DFT results

Ti2CSn (space group P6_3/mmc, No. 194), cell parameters taken from Ti2CGe
functional: DFT (PBEsol)
phonon-limited resistivity at 300 K: 9 μΩ cm

3C-Ag
functional: DFT (PBEsol)
phonon-limited resistivity at 300 K: 2 μΩ cm
expt.: resistivity 1.59 μΩ cm (cubic, 293 K)

D022 TiAl3 (space group I4/mmm)
functional: r2SCAN meta-GGA
phonon-limited resistivity at 300 K: 10 μΩ cm
expt.: TiAl3 (I4/mmm): resistivity 20 μΩ cm (film, approximate value)

Zr2CN (space group P4/mmm), 1 + 1 superlattice
functional: DFT (PBEsol)
phonon-limited resistivity at 300 K: 13 μΩ cm

Ti2InC (space group P63/mmc), +2% biaxial strain in the (0001) plane
functional: DFT (PBEsol)
phonon-limited resistivity at 300 K: 13 μΩ cm
expt.: unstrained Ti2InC (P63/mmc): resistivity 20 μΩ cm (polycrystal, 295 K)

Al3Ag (space group P-3m1, No. 164)
functional: r2SCAN meta-GGA
phonon-limited resistivity at 300 K: 5 μΩ cm

MoTiN2 (space group P-6m2, No. 187)
functional: DFT (PBEsol)
remark: doubtful
phonon-limited resistivity at 300 K: 43 μΩ cm

δ-HfN, +2.4% biaxial strain parallel to (110)
functional: DFT (PBEsol)
phonon-limited resistivity at 300 K: 13 μΩ cm
expt.: unstrained HfN (rock-salt, Fm-3m): resistivity 33 μΩ cm (bulk, approximate)